DFT results

Within r2SCAN, monoclinic Ag2Cr3NbS8 (space group C2) is found to have a volume per atom of 19 A^3/atom.

Within r2SCAN, tetragonal EuMgPb2 (space group P4/mmm) is found to have a reflectance (λ = 450 nm) of 59 %, a reflectance (λ = 550 nm) of 68 %, a reflectance (λ = 633 nm) of 71 % and a reflectance (λ = 650 nm) of 72 %.

orthorhombic Sc6MnNi5 (space group Pmma) was studied in r2SCAN, where its volume per atom equals 16 A^3/atom.

Within r2SCAN, rhombohedral Ba2PtZn6Al (space group R-3m) is found to have a magnitude of e²qQ/h at the Zn site of 25.0 MHz, a highest NQR transition frequency for Zn of 7.49 MHz, an electric field gradient (EFG) Vzz at aluminum nuclei of 0.99 ×10²¹ V/m², an aluminum electric field gradient (EFG) asymmetry parameter of 0.01, a magnitude of e²qQ/h at the Al site of 3.52 MHz and a highest NQR transition frequency for Al of 1.06 MHz.

Co3Si2 (space group P-3m1) was studied in r2SCAN, where its calculated band gap equals 0.0 eV.

orthorhombic CaGaSb (space group Cmcm) was studied in r2SCAN+rVV10, where its ⟨V_Bader⟩(Ca) equals 14.8 Å³, its ⟨V_Bader⟩(Ga) equals 22.4 Å³ and its ⟨V_Bader⟩(Sb) equals 44.2 Å³.

Within r2SCAN+rVV10, tetragonal LaRuSb2 (space group P4/nmm) is found to have an unscreened plasma frequency of 3.92 eV, a Fermi velocity vF (rms) of 5.96 ×10⁵ m/s, a ρλ of 21.5 ×10⁻¹⁶ Ω m², a minimum plasma energy ħω_p of 2.20 eV, a max. plasma freq. of 4.54 eV and a product of resistivity and electron mean free path along the most favourable axis of 17.1 ×10⁻¹⁶ Ω m².

orthorhombic Ba2Lu2O5 (space group Ima2) was studied in r2SCAN, where its hole eff. mass (c direction) equals 0.60 mₑ and its b-axis hole effective mass equals 1.0 mₑ.

tetragonal gadolinium orthoniobate was studied in HSE06, where its calculated band gap equals 5.5 eV. Measurements on GdNbO4 (monoclinic fergusonite, C2/c) find a band gap of 4.93 eV (powder, UV-vis diffuse reflectance).

monoclinic Mg5MnCl12 (space group C2/m) was studied in r2SCAN+U+rVV10, where its volume per atom equals 22 A^3/atom.

Within r2SCAN+rVV10, InAsSe3 (space group C2/m) is found to have a hull distance of 102 meV atom⁻¹, a cohesive energy of 3.07 eV/atom and a ρ_calc of 4.83 g/cm3.

Within r2SCAN, tetragonal FePdPt4 (space group P4/mmm) is found to have a rigidity modulus of 73.9 GPa, an elastic modulus of 201 GPa, a Poisson's ratio ν of 0.36, a ρ_calc of 17.7 g/cm3, a bulk modulus of 235 GPa and an AU of 0.93.